Calculated properties

When unstrained Fe3Ga (Pm-3m) is measured, the volume is 12.45 Å³/atom (diffraction).
Q: What does DFT-PBEsol give for D019 Fe$_{3}$Ga [P6$_{3}$/mmc] (uniaxial strain ε = -0.8% along [0001])?
A: The average volume per atom is 11.5 Å3/atom.

Q: What does DFT-r2SCAN give for orthorhombic ordered Sn$_{0.25}$Ge$_{0.5}$Si$_{0.25}$O$_{2}$ [Immm]?
A: The average volume per atom is 9.7 Å3/atom.

Task: estimate the DFT-PBEsol result for TaW3Mo3Al [R3].
Answer: average volume per atom 15.7 Å3/atom

Task: estimate the DFT-PBEsol result for tetragonal ordered Ta$_{0.5}$Nb$_{0.5}$CoSi$_{0.5}$Ge$_{0.5}$ [I$\bar{4}$].
Answer: average volume per atom 14.7 Å3/atom

Q: What does DFT-HSE06 give for hexagonal InCu [P6$_{3}$/mmc] (at a pressure of 10 GPa)?
A: The average volume per atom is 17.2 Å3/atom.

Task: estimate the HSEsol result for tetragonal Pt$_{8}$NiPd [P4/m] (under biaxial strain of +0.8% in the (001) plane) (remark: doubtful).
Answer: average volume per atom 14.7 Å3/atom

Experimentally, Cs3As (P63cm) has a volume of 46.77 Å³/atom (293 K, diffraction).
Q: What does PBEsol0 give for Cs3As [Fm-3m]?
A: The average volume per atom is 40.8 Å3/atom.

Q: What does DFT-HSE06 give for monoclinic CoAgTe$_{4}$ [P2/m] (at a pressure of 0.5 GPa)?
A: The average volume per atom is 25.4 Å3/atom.

Q: What does HISS give for Pb3SnSe4 [P4/mmm]?
A: The average volume per atom is 28.6 Å3/atom.

Task: estimate the mBEEF result for Ti3NiPd2Ge3 [Amm2] (+4.5% uniaxial strain along [100]).
Answer: average volume per atom 14.9 Å3/atom

Task: estimate the r2SCAN+SOC result for ScPtPdIn [F-43m] (-1.2% biaxial strain in the (111) plane).
Answer: average volume per atom 17.2 Å3/atom

As measured, BaCu4As2 (R-3m) has a volume of 18.09 Å³/atom (diffraction).
Q: What does PET-OMat-S (machine-learned potential) give for rhombohedral BaCu$_{4}$As$_{2}$ [R$\bar{3}$m]?
A: The average volume per atom is 18.2 Å3/atom.

Q: What does DFT-r2SCAN give for MgGa2SiN4 [I-42m] (at 6 GPa)?
A: The average volume per atom is 10.6 Å3/atom.

Q: What does DFT (LDA) give for CaAl2S4 [Cccm]?
A: The average volume per atom is 20.6 Å3/atom.

Q: What does DFT (LDA) give for Ga5AlN4Sb2 [Pmm2]?
A: The average volume per atom is 15.1 Å3/atom.

Task: estimate the SCAN+rVV10 result for tetragonal CsSnBr$_{3}$ [I4/mcm].
Answer: average volume per atom 38.1 Å3/atom

Q: What does r2SCAN+SOC give for tetragonal CaZn$_{2}$GeSi [I$\bar{4}$m2]?
A: The average volume per atom is 18.6 Å3/atom.

Task: estimate the DFT-r2SCAN result for tetragonal CoRh$_{2}$Au [I$\bar{4}$m2].
Answer: average volume per atom 14.2 Å3/atom

Experimentally, RuB2 (Pmmn) has a volume of 8.97 Å³/atom (diffraction).
Task: estimate the r2SCAN+D3(BJ)+SOC result for RuB2 [Pmmn].
Answer: average volume per atom 8.9 Å3/atom

Q: What does PET-OMat-S (machine-learned potential) give for Ti3Zn2Ga [P4/mmm] (-1.5% biaxial strain in the (001) plane)?
A: The average volume per atom is 15.5 Å3/atom.

Q: What does DFT-r2SCAN give for full-Heusler TiFe$_{2}$Ge?
A: The average volume per atom is 11.8 Å3/atom.

Q: What does HISS give for monoclinic ordered AgGaS$_{1.5}$Se$_{0.5}$ [C2]?
A: The average volume per atom is 22.2 Å3/atom.

Q: What does r2SCAN+D3(BJ) give for rhombohedral Ga$_{3}$In$_{2}$S$_{2}$ [R$\bar{3}$m]?
A: The average volume per atom is 20.1 Å3/atom.

Task: estimate the r2SCAN+D3(BJ)-ATM result for monoclinic ordered Al$_{0.5}$In$_{0.5}$NbO$_{4}$ [P2].
Answer: average volume per atom 11.0 Å3/atom